Calculated properties

monoclinic Ge1 Mn1 Se4 (space group P2/m), spins alternating (010) planes; rev-vdW-DF2; density of states N(E) averaged over approximately E_F ± 0.4 eV: 0.453 states/eV per atom; max. atomic spin moment m_s: 2.631 Bohr magnetons; ΔE vs. FM start: 43.75 meV per Mn atom
Hf3Co6B3Si2Ge (space group Fmm2), -0.75% biaxial strain in the (001) plane; r2SCAN+rVV10+SOC; density of states N(E) averaged over approximately E_F ± 0.4 eV: 0.430 states/eV per atom; strain energy: 1.694 meV atom⁻¹; average in-plane stress (tensile positive): -3.186 GPa
trigonal S6 Se4 Ti4 V1 (space group P3m1); rVV10; density of states N(E) averaged over approximately E_F ± 0.4 eV: 0.427 states/eV per atom; DOS spin polarization near E_F: 24.68 %; max. atomic spin moment m_s: 1.071 Bohr magnetons
monoclinic C2H6Cu (space group P21/c); LDA; density of states N(E) averaged over approximately E_F ± 0.4 eV: 0.087 states/eV per atom
trigonal Hf4 S1 Se9 V1 (space group P3m1), on the lattice of Hf4ZrSSe9; rVV10; density of states N(E) averaged over approximately E_F ± 0.4 eV: 0.274 states/eV per atom; DOS spin polarization near E_F: 64.14 %; max. atomic spin moment m_s: 1.400 Bohr magnetons
Nb3SnTe6 (space group P6322); HSE06; density of states N(E) averaged over approximately E_F ± 0.4 eV: 0.386 states/eV per atom
triclinic Ir4CuNi3 intermetallic (space group P-1); BLYP; density of states N(E) averaged over approximately E_F ± 0.4 eV: 1.305 states/eV per atom
orthorhombic Nb4MnRu intermetallic (space group Pmmn); AM05; density of states N(E) averaged over approximately E_F ± 0.4 eV: 0.754 states/eV per atom
monoclinic manganese gallium germanide (Mn16GaGe) (space group C2/m); r2SCAN+rVV10; density of states N(E) averaged over approximately E_F ± 0.4 eV: 1.109 states/eV per atom
cubic Al4 Cd1 Ir4 Rh4 Sc3 (space group P-43m); optB88-vdW (remark: doubtful); density of states N(E) averaged over approximately E_F ± 0.4 eV: 0.224 states/eV per atom
RhSn2 (space group Cmce), +2% biaxial strain in the (010) plane, other dimensions held; r2SCAN; density of states N(E) averaged over approximately E_F ± 0.4 eV: 0.368 states/eV per atom; strain energy: 12.83 meV atom⁻¹; average in-plane stress (tensile positive): 4.787 GPa
hexagonal La2Pt8NiPd intermetallic (space group P63/mmc); r2SCAN+rVV10; density of states N(E) averaged over approximately E_F ± 0.4 eV: 0.685 states/eV per atom; total energy with respect to the P-6m2-ordered phase: -0.175 meV atom⁻¹
simple cubic arsenic; SCAN+rVV10 (remark: doubtful); density of states N(E) averaged over approximately E_F ± 0.4 eV: 0.294 states/eV per atom
orthorhombic zirconium titanium cobalt silicide (Zr2TiCo2Si3) (space group Cmc21); WC; density of states N(E) averaged over approximately E_F ± 0.4 eV: 0.787 states/eV per atom
tetragonal MgCr2Pd9 intermetallic (space group I4/mmm); r2SCAN (remark: not the ground state); density of states N(E) averaged over approximately E_F ± 0.4 eV: 1.085 states/eV per atom; DOS spin polarization near E_F: 33.49 %; max. atomic spin moment m_s: 3.498 Bohr magnetons
Mo5Ge3 (space group I4/mcm), +0.75% uniaxial strain along [001]; HSE06; density of states N(E) averaged over approximately E_F ± 0.4 eV: 0.504 states/eV per atom
monoclinic Co4 Fe4 Ge3 Si1 (space group Cm); HSE06; density of states N(E) averaged over approximately E_F ± 0.4 eV: 0.297 states/eV per atom; DOS spin polarization near E_F: -24.36 %; max. atomic spin moment m_s: 2.989 Bohr magnetons
monoclinic Ti6NbAl5 intermetallic (space group P2/m), at 4 GPa; PBEsol; density of states N(E) averaged over approximately E_F ± 0.4 eV: 0.807 states/eV per atom
tetragonal Fe3CoPd2Ni6 intermetallic (space group P4mm); HSE06; density of states N(E) averaged over approximately E_F ± 0.4 eV: 0.272 states/eV per atom; DOS spin polarization near E_F: -24.24 %; max. atomic spin moment m_s: 3.564 Bohr magnetons
trigonal lanthanum titanium aluminum oxide (La3TiAl2O9) (space group P-3m1), at 3 GPa; r2SCAN; density of states N(E) averaged over approximately E_F ± 0.4 eV: 0.235 states/eV per atom; DOS spin polarization near E_F: 80.74 %; max. atomic spin moment m_s: 0.699 Bohr magnetons
Ir12Co2Ni (space group I4/m), -0.8% biaxial strain in the (001) plane; PBEsol; density of states N(E) averaged over approximately E_F ± 0.4 eV: 1.116 states/eV per atom; DOS spin polarization near E_F: -1.86 %; max. atomic spin moment m_s: 1.135 Bohr magnetons; strain energy: 3.217 meV atom⁻¹; average in-plane stress (tensile positive): -4.785 GPa
cubic yttrium sesquicarbide (Y2C3) (space group I-43d); TM; density of states N(E) averaged over approximately E_F ± 0.4 eV: 0.346 states/eV per atom
SnHg2Mg3Se6 (space group C2); r2SCAN; density of states N(E) averaged over approximately E_F ± 0.4 eV: 0.109 states/eV per atom
monoclinic silver gold gallium antimonide (Ag7AuGa2Sb) (space group Cm); rMS-RPBEl; density of states N(E) averaged over approximately E_F ± 0.4 eV: 0.306 states/eV per atom
CeNiAlSi3 (space group Cmcm); MS1; density of states N(E) averaged over approximately E_F ± 0.4 eV: 0.717 states/eV per atom
monoclinic indium gallium sulfide (InGa2S4) (space group Pm); rev-vdW-DF2; density of states N(E) averaged over approximately E_F ± 0.4 eV: 0.176 states/eV per atom
trigonal Hf3 Se7 Sn1 Te1 (space group P3m1); HSE06; density of states N(E) averaged over approximately E_F ± 0.4 eV: 0.120 states/eV per atom
D019 Fe3Ge (space group P63/mmc), spins up-up-down-down; r2SCAN; density of states N(E) averaged over approximately E_F ± 0.4 eV: 0.683 states/eV per atom; max. atomic spin moment m_s: 2.631 Bohr magnetons [experimental value: Fe3Ge (hexagonal kagome, Mn3Sn type, P63/mmc): ordered moment = 2 μB (for Fe)]
monoclinic Mo3 S1 Se7 Ti1 (space group Pm); optB88-vdW; density of states N(E) averaged over approximately E_F ± 0.4 eV: 0.408 states/eV per atom
orthorhombic Nb5Ir7 intermetallic (space group Pmm2); r2SCAN; density of states N(E) averaged over approximately E_F ± 0.4 eV: 0.780 states/eV per atom
tetragonal tantalum vanadium oxide (Ta3VO8) (space group I-42m); r2SCAN; density of states N(E) averaged over approximately E_F ± 0.4 eV: 0.332 states/eV per atom; DOS spin polarization near E_F: 96.31 %; max. atomic spin moment m_s: 2.063 Bohr magnetons
orthorhombic Ge1 Ni3 Pd1 Ru2 Si2 (space group Ama2), at 3 GPa; PBEsol; density of states N(E) averaged over approximately E_F ± 0.4 eV: 0.597 states/eV per atom